First-principles data

Task: estimate the DFT-HSE06 result for LiBiO2 (Ibam).
Answer: volume 14.6 Å3/atom
Measurements on it find a volume of 14.51 Å³/atom (diffraction).

Q: What does DFT-r2SCAN give for Hf2MnCo3 (R-3m)?
A: The volume is 14.1 Å3/atom.